Calculated properties

rhombohedral bismuth(III) telluride, isolated sheet, 1-layer / DFT-LDA / m_h* (harmonic average over directions): 0.521 m_e
ordered Mg0.2Cd0.4Hg0.4S0.4Te0.6 [Cm] / r2SCAN meta-GGA / m_h* (harmonic average over directions): 0.395 m_e
ordered CsPbI2.5Br0.5 [I4/mmm] / r2SCAN meta-GGA / m_h* (harmonic average over directions): 0.158 m_e
YScAl2O6 [R32] / GGA-PBE / m_h* (harmonic average over directions): 0.952 m_e / max. Γ phonon freq. (computed cell): 739.0 1/cm
r-BN [R3m], sheet, 5 layers / DFT-LDA / m_h* (harmonic average over directions): 1.094 m_e
ordered Al0.2In0.6Ga0.2P [Pm] / r2SCAN+D3(BJ)-ATM / m_h* (harmonic average over directions): 0.240 m_e
rhombohedral tungsten disulphide / rev-vdW-DF2 / m_h* (harmonic average over directions): 0.682 m_e [observed: WS2 (single layer, P63/mmc): hole mass 0.4 m_e (monolayer, film, 110 K, ARPES)]
NaLiTa2O6 [R3] / revPBE / m_h* (harmonic average over directions): 2.574 m_e